Simulation summary

r2SCAN+rVV10 predicts that tetragonal ZrOTe (P4/nmm, #129) has a magnetic moment of 0.0 μB per atom.
r2SCAN+U predicts that triclinic MnVOF5 (P1, #1) has a largest site-resolved magnetic moment of 4.10 μB, a μ_0M_s of 0.60 T and an energetic preference for ferromagnetism over the lowest-lying alternative ordering of 0.8 meV per magnetic atom.
r2SCAN+rVV10 predicts that rhombohedral NiCoO3 (R-3, #148) has a magnetic moment of 0.2 μB per atom.
HSE06 predicts that monoclinic BaGeH3 (C2/m, #12) has a theoretical VBM–CBM gap of 1.5 eV.
HSE06 predicts that rhombohedral In2Se3 (R3m, #160) has a theoretical minimum direct band gap of 1.51 eV. Experimentally, it has a band gap of 1.25 eV (alpha (3R), rhombohedral layered, 300 K, scanning tunnelling spectroscopy).
r²SCAN predicts that tetragonal Zr2BeSiSb2 (P-4m2, #115) (remark: the magnetic order is undecided) has a magnetic moment of 0.2 μB per atom.
r²SCAN gives cubic GdRh3B (Pm-3m, #221) a modulus of rigidity (G) of 89 GPa and a Young's modulus of elasticity of 232 GPa.
PBE gives ErCr2B6 (Immm) a formation energy from the elements of -0.6 eV atom⁻¹.